DFT results

| Crystal | Space group | System | Functional | Computed band gap [eV] | expt. |
|---|---|---|---|---|---|
| Ag2TlBiCl6 | R3 | - | HSE06 | 3.99 | - |
| zinc-blende SiGe | F-43m | +1.5% uniaxial strain along [110] | r2SCAN | 0.63 | Si0.5Ge0.5 (alloy, amorphous): optical gap 1.45 eV (film, hydrogenated a-Si,Ge:H, about 50 at.% Ge, glow discharge, Tauc plot) |
| K3La3S3Te2Se | No. 8 | - | r2SCAN | 2.30 | - |
| 4H hexagonal Ag | - | ε_biax = +2% in the (0001) plane | MN12-SX | 0.00 | unstrained Ag (Fm-3m): band gap 0 eV (a metal, no gap) |
| AgInSSe | No. 24 | - | CAM-B3LYP | 3.69 | - |
| rubidium telluride (Rb2Te) | No. 129 | - | DD-r2SCANH | 3.29 | Rb2Te (phase not stated): band gap 3.3 eV |
| Sr4OSe3 | No. 166 | - | MN15 | 4.18 | - |
| chromium nitride (Cr3N) | No. 182 | - | PBEsol+DMFT | 0.00 | - |
| Cs2RbAsF6 | No. 225 | +1.6% [110] uniaxial strain, lateral dimensions fixed | DD-RSH-CAM | 8.38 | - |
| In3Al2N2P3 | No. 160 | uniaxial strain ε = +1.2% along [1-100] | r2SCAN | 0.00 | - |
| calcium cadmium oxide (Ca2CdO3) | No. 164 | at the lattice parameters of Ca2MgO3 | DD-RSH-CAM | 5.85 | - |
| GaAl2P2Sb | No. 119 | pressure: 2 GPa | HSE06 | 1.57 | - |
| CaLaPrZn | I4/mmm | - | HSE06 | 0.00 | - |
| intermetallic MgHfIrAl | No. 216 | at the lattice parameters of MgHfIrGa | r2SCAN | 0.00 | - |
| intermetallic SrLa | No. 164 | - | PBEsol | 0.00 | - |
| potassium lithium magnesium selenide (KLiMgSe2) | No. 119 | - | HSE06 | 3.39 | - |